DFT results

Q: What does r2SCAN give for LiAg2SbS4 (space group Pmn21)?
A: The shear modulus is 12 GPa and the Young's modulus (Y) is 33 GPa.

Task: estimate the Boltzmann equation in the hybrid HSE06 result for ZnBe3Se4 (space group P-43m) (temperature: 300).
Answer: HSE06-BTE ⟨κ_l⟩ at room temperature 29.30 W m⁻¹ K⁻¹, lattice contribution to the thermal conductivity at room temperature, minimized over direction (Boltzmann equation, HSE06 hybrid functional) 29.30 W m⁻¹ K⁻¹, anisotropy factor κ_lat(max)/κ_lat(min) at room temperature from the BTE with the HSE06 hybrid functional 1.00, mean relative phonon linewidth at room temperature (BTE, HSE06) 0.45 % and ratio of coherences' conductivity κ_C to total lattice thermal conductivity at room temperature (Boltzmann equation, HSE06) 0.63 %

Task: estimate the Boltzmann equation in r2SCAN+rVV10 result for InRbCsSb₂ (space group No. 62).
Answer: off-diagonal share of the lattice thermal conductivity at room temperature from r2SCAN Boltzmann transport 26.00 %, r2SCAN Boltzmann-transport lattice thermal conductivity anisotropy (highest/lowest direction) at room temperature 1.44, lowest directional κ_L at room temperature (r2SCAN, phonon BTE) 0.28 W m⁻¹ K⁻¹, mean relative phonon linewidth at room temperature (BTE, r2SCAN) 2.90 % and direction-averaged lattice thermal conductivity κ_L at room temperature from dispersion-corrected r2SCAN 0.35 W m⁻¹ K⁻¹

Q: What does r2SCAN+U give for VTaBa₂O₆ (space group No. 139)?
A: The net magnetization is 0.0 μ_B/atom.

Task: estimate the r2SCAN result for ZnGeO₃ ilmenite.
Answer: average volume per atom 10 Å³/atom

Task: estimate the r2SCAN result for Au2TlSb (space group P-6m2).
Answer: average volume per atom 24 Å³/atom

Q: What does r2SCAN+rVV10 give for Rb2HgZn2GeTe6 (space group C2/c)?
A: The density ρ is 5.31 g cm⁻³, the ΔE vs. competing phases is 26 meV/atom and the cohesive energy is 2.65 eV per atom.

Task: estimate the r2SCAN+U result for NiBa₂TeO₆ (space group No. 164).
Answer: average volume per atom 14 Å³/atom
Experiment gives NiBa2TeO6 (R-3m) a volume of 13.87 Å³/atom (diffraction).